Computed values

We ran r2SCAN meta-GGA on V$_2$Pd$_8$Si in Immm, orthorhombic and found that its volume per atom is 14.8 Å³/atom.
We ran r2SCAN meta-GGA on CaZn2Al2 in P4/nmm and found that its volume per atom is 19.2 Å³/atom.
When LuRuGa$_2$ in P2$_1$/m, monoclinic is calculated with r2SCAN meta-GGA, the volume per atom is 17.3 Å³/atom.
When C$_9$H$_{10}$N$_4$O$_4$ in P$\bar{1}$, triclinic is calculated with r²SCAN+rVV10, the volume per atom is 9.2 Å³/atom.
We ran r2SCAN meta-GGA on Hf5Co3 in P63/mcm and found that its volume per atom is 17.1 Å³/atom.
When Cs$_2$RbAcCl$_6$ in C2/m, monoclinic is calculated with r²SCAN+rVV10, the volume per atom is 38.9 Å³/atom.
When K2Ag4S3 in C2/m is calculated with r2SCAN meta-GGA, the volume per atom is 22.9 Å³/atom. Experimentally, K2Ag4S3 (C2/m) has a volume of 22.82 Å³/atom (diffraction).
When AgTiS$_2$ in P6$_3$/mmc, hexagonal is calculated with r2SCAN meta-GGA, the volume per atom is 19.2 Å³/atom.